First-principles data

Calculations on ordered Hf₀.₇₅Zr₀.₂₅N (Pm3̄m, no. 221) with PET-OMat-S (machine-learned potential) yield an atomic volume of 12 Å³/atom.
Calculations on zinc-blende gallium monoarsenide (F4̄3m, no. 216) (-0.5% uniaxial strain along [110]) with GFN1-xTB (tight binding) yield an atomic volume of 24 Å³/atom. Measurements on unstrained GaAs (F-43m) find a volume of 22.59 Å³/atom (diffraction).
With revTPSS, we obtain for elemental sodium (Im3̄m, no. 229) (at 4 GPa) a N(E) within ~0.2 eV of EF of 0.394 states/eV per atom and a mean Fermi speed of 11.28 10⁵ m/s.
Calculations on CsCl-type RbBr (Pm-3m) with PET-OMAD-S (machine-learned potential) yield a G_VRH of 9.55 GPa, a Young's modulus (Voigt–Reuss–Hill average) of 24.08 GPa, an elastic stiffness constant C11 of 36.06 GPa, an elastic stiffness constant C12 of 7.16 GPa, an elastic stiffness constant C44 of 7.19 GPa and a Poisson's ratio (Voigt–Reuss–Hill average) of 0.261. As measured, RbBr (Fm-3m) has a shear modulus of 6.46 GPa, a Young's modulus of 17 GPa (polycrystal, 298 K) and a Poisson's ratio of 0.298 (isotropic average of measured elastic constants).
With PET-OMAD-S (machine-learned potential), we obtain for BAlP₂ (P3m1, no. 156) an atomic volume of 16 Å³/atom.
With RPBE, we obtain for diamond-cubic Ge (Fd-3m) (at 2 GPa) an atomic volume of 24 Å³/atom. When Ge (Fd-3m) at ambient pressure is measured, the volume is 22.64 Å³/atom (298 K, diffraction).
Calculations on TiCuAl (I4mm, no. 107) with PBE yield a N(E) within ~0.2 eV of EF of 0.727 states/eV per atom and a mean Fermi speed of 2.972 10⁵ m/s.
Calculations on PdCuSn₂ (P3̄m1, no. 164) with PET-OMat-S (machine-learned potential) yield an atomic volume of 20 Å³/atom.
Calculations on zinc-blende cadmium(II) selenide (+2.4% biaxial strain in the (111) plane) with PBEsol yield a CBM effective mass of 0.05 m0. In experiments on CdSe (F-43m), the electron mass is 0.119 m_e (film, doped, 10.5 nm, 4.2 K, cyclotron resonance).
With PBEsol, we obtain for antifluorite Mg2Sn (Fm-3m) (at 2 GPa) (remark: doubtful) a N(E) within ~0.2 eV of EF of 0.073 states/eV per atom.
Calculations on CaZn₂P₂ (P3̄m1, no. 164) with PET-MAD-S 1.6 (machine-learned potential) yield a formation energy from the elements of -0.9 eV/atom.
With HSE06, we obtain for zinc-blende boron monophosphide (F4̄3m, no. 216) (at 6 GPa) a calculated smallest direct gap of 4.411 eV. In experiments on BP (F-43m), the smallest direct gap is 4.25 eV (film, photo- and electroreflectance).